{"formula": "Ga3In4P3As4", "sg": "R3m", "case": "+3% uniaxial strain parallel to [0001]", "xc": "PBE0", "computed smallest direct gap [eV]": 1.077, "energy difference ΔE with respect to the unstrained lattice [meV/atom]": 8.553, "axial stress under uniaxial loading (tensile positive) [GPa]": 3.676}
{"formula": "Zn6STe5", "sg": "C222", "xc": "HSE06", "computed smallest direct gap [eV]": 2.160}
{"formula": "SrMgSe2", "sg": "R-3m", "case": "+1% biaxial strain in the (0001) plane", "xc": "PBEsol0", "computed smallest direct gap [eV]": 3.600}
{"formula": "rock-salt ZnO", "case": "-0.5% uniaxial strain parallel to [001]", "xc": "HSE06", "computed smallest direct gap [eV]": 3.913, "energy difference ΔE with respect to the unstrained lattice [meV/atom]": 0.109, "axial stress under uniaxial loading (tensile positive) [GPa]": -0.718, "expt.": "unstrained ZnO (P63mc): band gap 3.2 eV (bulk)"}
{"formula": "AlPS2TeSe", "sg": "P1", "xc": "B3LYP", "computed smallest direct gap [eV]": 2.745}
{"formula": "ordered Cd0.25Zn0.75S0.75Se0.25", "sg": "R3m", "case": "sheared by +4.5% between the [0001] and [11-20] axes", "xc": "HSE06", "computed smallest direct gap [eV]": 2.300, "energy difference ΔE with respect to the unstrained lattice [meV/atom]": 3.250, "shear stress [GPa]": 1.046}
{"formula": "Zr2HfGeO8", "sg": "P-42m", "xc": "PBEsol", "computed smallest direct gap [eV]": 3.912}
{"formula": "AlHg2CuS4", "sg": "I-42m", "xc": "SCAN", "computed smallest direct gap [eV]": 0.482}
{"formula": "LiKGeF6", "sg": "P312", "xc": "r²SCAN", "computed smallest direct gap [eV]": 7.449}
{"formula": "SnCuLa3Se7", "sg": "P6_3", "case": "biaxially strained by +1.2% in the (0001) plane", "xc": "HSE06", "computed smallest direct gap [eV]": 2.368}
{"formula": "CdZn5MgS7", "sg": "Cm", "xc": "r²SCAN", "computed smallest direct gap [eV]": 2.562}
{"formula": "CuLa2LiO2S2", "sg": "P-4m2", "case": "biaxially strained by -0.8% in the (100) plane", "xc": "PBEsol", "computed smallest direct gap [eV]": 2.009}
{"formula": "HfTiN2S", "sg": "I4mm", "xc": "MS0", "computed smallest direct gap [eV]": 1.168}
{"formula": "SeO3", "sg": "P6_322", "xc": "HSE06", "computed smallest direct gap [eV]": 0.326}
{"formula": "TlInTe2", "sg": "I-4m2", "xc": "TPSSh", "computed smallest direct gap [eV]": 1.329}
{"formula": "ordered Mg0.5Hg0.5S", "sg": "R3m", "xc": "GW (G₀W₀@r2SCAN)", "computed smallest direct gap [eV]": 1.803}
{"formula": "orthorhombic SnCd2O4", "xc": "LDA", "computed smallest direct gap [eV]": 0.502}
{"formula": "ScNbO4", "sg": "Cmc21", "case": "+1.6% biaxial strain in the (001) plane", "xc": "HSEsol", "computed smallest direct gap [eV]": 4.336, "energy difference ΔE with respect to the unstrained lattice [meV/atom]": 5.787, "average in-plane stress (tensile positive) [GPa]": 4.645, "expt.": "unstrained ScNbO4 (monoclinic wolframite-type, P2/c): band gap 4.8 eV (powder, UV-vis diffuse reflectance)"}
{"formula": "AlIrS", "sg": "Pmn2_1", "xc": "HSE06", "computed smallest direct gap [eV]": 1.602}
{"formula": "Y3LaCa3O9", "sg": "R3", "xc": "HSE06", "computed smallest direct gap [eV]": 5.499}
{"formula": "Zn2MgO3", "sg": "I-4m2", "case": "biaxially strained by -2% in the (001) plane", "xc": "RS-DDH", "computed smallest direct gap [eV]": 3.796, "expt.": "Zn2MgO3 (alloy, P63mc): band gap 3.99 eV (film, optical transmission)"}
{"formula": "ordered In0.5Ga0.25Al0.25As", "sg": "I-42m", "case": "lattice fixed to that of In2GaAlSb4", "xc": "B1WC", "remark": "doubtful: the k-mesh, or the interpolation on it, may be too coarse", "computed smallest direct gap [eV]": 0.293}
{"formula": "AuKS", "sg": "Cmcm", "xc": "r2SCAN0", "computed smallest direct gap [eV]": 4.216}
{"formula": "ordered SnS1.5Se0.5", "sg": "P-1", "case": "biaxially strained by +1.6% in the (100) plane", "xc": "r2SCAN-L", "computed smallest direct gap [eV]": 1.018}
{"formula": "Cs3RbNa2As2", "sg": "P3m1", "xc": "HSE06", "computed smallest direct gap [eV]": 0.759}
{"formula": "TlY2RbS4", "sg": "P-6m2", "xc": "DD-r2SCANH", "computed smallest direct gap [eV]": 4.179}
{"formula": "ordered Mg0.25Zn0.75O", "sg": "R-3m", "case": "pressure: 4 GPa", "xc": "HSE06", "computed smallest direct gap [eV]": 3.543, "expt.": "Mg0.25Zn0.75O (alloy, P63mc): band gap 3.83 eV (film, optical absorption)"}
{"formula": "ordered Ga0.5In0.5S", "sg": "R3m", "xc": "r2SCANh", "computed smallest direct gap [eV]": 1.929}
{"formula": "Ta2BaO6", "sg": "P-31m", "xc": "LDA", "computed smallest direct gap [eV]": 4.322, "expt.": "Ta2BaO6 (tetragonal, P4/mbm): band gap 3.8 eV"}
{"formula": "ordered In0.8Ga0.2Sb", "sg": "R3m", "xc": "HISS", "remark": "doubtful", "computed smallest direct gap [eV]": 0.379, "expt.": "In0.8Ga0.2Sb (alloy, F-43m): band gap 0.23 eV (polycrystal, 300 K, electrical and optical)"}
{"formula": "Al2ScN3", "sg": "I-4m2", "xc": "HSE06", "computed smallest direct gap [eV]": 3.630}
{"formula": "alpha-cristobalite GeO2", "sg": "P4_12_12", "case": "biaxially strained by -1% in the (100) plane", "xc": "HSE06", "computed smallest direct gap [eV]": 5.463, "expt.": "unstrained GeO2 (rutile, P42/mnm): band gap 4.68 eV"}